Calculated properties

Crystal; Symmetry; System; Functional; Remark; Result; expt.
orthorhombic scandium niobium oxide ScNbO4; No. 65; +2.4% biaxial strain in the (010) plane; DFT (PBE); -; "orientationally averaged effective hole mass (harmonic average) 2.150 mₑ; E_strained − E_unstrained 21.74 meV per atom; average of the two in-plane principal stresses (tension taken as positive) 11.65 GPa"; -
orthorhombic ordered AlP0.25As0.75; No. 38; -; GFN1-xTB (tight binding); without LO-TO splitting; ω_max(Γ) 392 1/cm; -
cubic Pt-Cu-In compound PtCuIn; No. 216; -; DFT (PBE); doubtful: it includes the strain energy of another functional's geometry; E_form -0.09 eV per atom; -
epsilon-Cu3Sn; No. 59; -; SevenNet-0 (machine-learned potential); -; E_form 0.00 eV per atom; formation enthalpy = -32.8 kJ/mol, or -0.085 eV/atom (orthorhombic Cu3Ti type)
orthorhombic BN; No. 42; -; PBE0@PBE; -; computed minimum direct band gap 6.639 eV; BN (hexagonal (h-BN), P63/mmc): smallest direct gap = 6.45 eV (film, doped, 300 K, photocurrent excitation spectroscopy)
FePt3Pd2; Pmmm; on the lattice of FePt3Ni2; DFT (PBE); doubtful: the average over energy may be far from the value at the Fermi level itself, and can even change the other way; "density of electronic states g(E) within roughly 0.4 eV on either side of the Fermi level 1.103 states/eV per atom; near-EF spin polarization -8.41 %"; -
orthorhombic MgGeN2; Pna21; -; DFT (r2SCAN); -; orientationally averaged effective hole mass (harmonic average) 0.599 mₑ; -
tetragonal niobium arsenide NbAs; No. 109; -; DFT (LDA); -; average volume per atom 17.1 Å³ per atom; volume = 17.39 Å³/atom (diffraction)
orthorhombic ZnHgSeTe; No. 25; +1% biaxial strain in the (100) plane, other dimensions held; DFT (PBE); without LO-TO splitting; ω_max(Γ) 164 1/cm; -
anti-Ruddlesden–Popper Ca4As2O; No. 139; -; DFT (PBEsol); -; bulk modulus B 61 GPa; -
cadmium iodide CdI2; -; isolated sheet; hybrid DFT (HSE06); -; computed minimum direct band gap 3.752 eV; -
GeSc2TeS3; Imm2; +1.2% biaxial strain in the (001) plane; DFT (LDA); -; "E_strained − E_unstrained 2.731 meV per atom; average of the two in-plane principal stresses (tension taken as positive) 1.911 GPa"; -